[HSE] alpha-Zn3V2O8, niobium substitutional on zinc (Nb(Zn)) (site 2 of 2), 1 in 6: calculated width of the largest electronic gap close to EF = 1.596 eV, calculated E_LUMO − E_HOMO = 0.430 eV, M_tot per cell = 3 Bohr magnetons, maximum site-projected spin moment = 0.772 Bohr magnetons [lab value: undoped Zn3V2O8 (Cmce): band gap = 2.96 eV (powder, UV-vis absorption edge with integrating sphere)]
[HSE] VSe2, sheet: calculated width of the largest electronic gap close to EF = 1.148 eV, calculated E_LUMO − E_HOMO = 1.148 eV, maximum site-projected spin moment = 1.214 Bohr magnetons
[LDA] MnBi2Se4 (space group I41/amd): calculated width of the largest electronic gap close to EF = 1.023 eV, calculated E_LUMO − E_HOMO = 1.023 eV
[GGA-PBEsol] ordered Mg0.75Hg0.25Te (space group P-43m): calculated width of the largest electronic gap close to EF = 1.166 eV, calculated E_LUMO − E_HOMO = 1.166 eV